Crystal, Space group, System, Theory, Remark, Result, measured
Ti3AgTe6, R-3, -, PET-OMAD-S (machine-learned potential), without LO-TO splitting, highest phonon wavenumber at q = 0 (without LO–TO splitting) 265 cm⁻¹, -
Nb4CuSi, P4/mcc, "Au substituting for Cu, 1 in 4", rMS-RPBEl, doubtful: it includes the strain energy of another functional's geometry, ΔE_sub -0.24 eV, -
β-copper monoiodide, P-3m1, -, PET-OMat-S+D3(BJ) (machine-learned potential), -, volume 25.0 A^3/atom, CuI (F-43m): volume 27.74 Å³/atom (diffraction)
Ta2Mo2CN, P-3m1, "(11-20) surface, 9.3 Å film", DFT-PBEsol, -, surface energy per unit area 3.07 J/m², -
dihafnium sulfide (Hf2S), P63/mmc, "Cd(Hf), 1 in every 16 substituted", hybrid DFT (HSE06), -, electronic density of states near the Fermi level (within about 0.4 eV) 0.225 states/eV per atom, -
Co2Pd2Ni3, R3m, "(11-20) surface, 3.9 Å thick", DFT-PBEsol, -, electronic density of states near the Fermi level (within about 0.2 eV) 1.564 states/eV per atom; maximum atom-resolved spin moment 2.058 μB, -
InAl3GaSb5, Cm, -, r2SCAN+D4, -, directionally averaged hole effective mass (harmonic mean) 0.163 m_e; median ħω of optical transitions 3.686 eV, -
ScAl2B3N6, Cm, -, HSE12, -, calculated widest band gap in the vicinity of the Fermi level 4.731 eV; calculated energy of the lowest unoccupied state relative to the highest occupied state 4.731 eV, -